Calculations on CoAgCu2 [#12] with EAM (force field) yield an average volume per atom of 13.3 Å³ per atom.
When K2SeBr6 (Fm-3m) is measured, the volume is 30.91 Å³/atom (diffraction). Calculations on potassium hexabromoselenate(IV) [#225] with PBE+D3 yield an average volume per atom of 32.3 Å³ per atom.
With DFT-r2SCAN, we obtain for ordered Sn0.25Ge0.25Si0.5O2 [#44] an average volume per atom of 9.3 Å³ per atom.
Measurements on unstrained Si3N4 (P63/m) find a volume of 10.39 Å³/atom (200 K, diffraction). Calculations on beta-trisilicon tetranitride [#176] (+3% uniaxial strain along [11-20]) with DFT-PBE yield an average volume per atom of 10.8 Å³ per atom.
Experimentally, MgO (Fm-3m) has a volume of 9.33 Å³/atom (298 K, diffraction). Calculations on MgO [Fm-3m] with rVV10 yield an average volume per atom of 9.6 Å³ per atom.
With SevenNet-0 (machine-learned potential), we obtain for HfZr2SiO8 [#82] an average volume per atom of 11.0 Å³ per atom.
Calculations on SnGe3SSe3 [Pm] with rev-vdW-DF2 yield an average volume per atom of 23.9 Å³ per atom.
With PET-MAD-S 1.6 (machine-learned potential), we obtain for Zn4SnSeTe4 [#99] an average volume per atom of 27.6 Å³ per atom.
With rigid-ion Morse (force field), we obtain for Ba2ZrSnO6 [#123] (at 8 GPa, started as Amm2) an average volume per atom of 13.8 Å³ per atom.
When Sn (I41/amd) is measured, the volume is 27.06 Å³/atom (298 K, diffraction). Calculations on hcp Sn [P63/mmc] with GFN1-xTB (tight binding) yield an average volume per atom of 20.1 Å³ per atom.
With PET-MAD-S 1.6 (machine-learned potential), we obtain for Y2CdO4 [I4/mmm] (at 4 GPa) an average volume per atom of 13.4 Å³ per atom.
With PBE+U, we obtain for KNaMnO2 [#66] an average volume per atom of 16.4 Å³ per atom.
With DFT-PBEsol, we obtain for Co2ZrSi2 [#139] (-1.5% uniaxial strain along [001]) an average volume per atom of 13.1 Å³ per atom.
With PET-OMat-S (machine-learned potential), we obtain for Ni3O4 [Fd-3m] (remark: not the ground state) an average volume per atom of 10.3 Å³ per atom.
Calculations on YScInN3 [P3m1] (+0.8% biaxial strain in the (10-10) plane) with PET-OMat-S (machine-learned potential) yield an average volume per atom of 13.2 Å³ per atom.
With PET-MAD-S 1.6 (machine-learned potential), we obtain for ordered Zr0.25Ti0.75Si2 [#38] (+0.75% uniaxial strain along [100]) an average volume per atom of 14.9 Å³ per atom.
Calculations on CoCuInSb [#31] (+1.2% biaxial strain in the (001) plane) with DFT-PBE yield an average volume per atom of 18.4 Å³ per atom.
With DFT-PBE, we obtain for GeSi13 [#160] an average volume per atom of 20.6 Å³ per atom.
With SevenNet-l3i5 (machine-learned potential), we obtain for Pb2CGe [#156] an average volume per atom of 26.1 Å³ per atom.
As measured, ZrSiO4 (I41/amd) at ambient pressure has a volume of 10.93 Å³/atom (diffraction). Calculations on zirconium(IV) silicate [#47] (at 5 GPa) with DFT-PBEsol yield an average volume per atom of 10.3 Å³ per atom.
With AM05, we obtain for Na6CSe [#187] an average volume per atom of 22.9 Å³ per atom.
With PET-OMAD-S (machine-learned potential), we obtain for Ti3GeO8 [#6] (+2% uniaxial strain along [010]) an average volume per atom of 16.4 Å³ per atom.
Calculations on B20 cobalt monosilicide with DFT-r2SCAN yield an average volume per atom of 10.5 Å³ per atom.
With PET-OMat-S (machine-learned potential), we obtain for GST-124 [#166] (-1.2% biaxial strain in the (0001) plane) an average volume per atom of 29.9 Å³ per atom.
In the lab, unstrained AgCl (Fm-3m) shows a volume of 21.33 Å³/atom (diffraction). With PBE+D3(BJ), we obtain for B1 silver monochloride (+3% biaxial strain in the (110) plane) an average volume per atom of 21.5 Å³ per atom.
With MACE-MPA-0 (machine-learned potential), we obtain for Sc4VN5 [#166] an average volume per atom of 10.8 Å³ per atom.
With DFT-PBEsol, we obtain for TaCuAl2 [#139] an average volume per atom of 15.1 Å³ per atom.
With DFT (LDA), we obtain for InCu3O2 [#3] (+1.2% biaxial strain in the (001) plane) an average volume per atom of 14.6 Å³ per atom.
When Na2S (Fm-3m) is measured, the volume is 23.39 Å³/atom (diffraction). Calculations on antifluorite Na2S [Fm-3m] with DFT-r2SCAN yield an average volume per atom of 22.8 Å³ per atom.
With optB88-vdW, we obtain for ordered Sn0.5Ge0.5 [#216] an average volume per atom of 30.2 Å³ per atom.
Calculations on ZnCdAl4Se8 [C2] with PET-OMat-S+D3(BJ) (machine-learned potential) yield an average volume per atom of 24.4 Å³ per atom.
Calculations on ordered Zr0.5Ti0.5TaSi [#38] (at 3 GPa) with DFT-r2SCAN yield an average volume per atom of 16.6 Å³ per atom.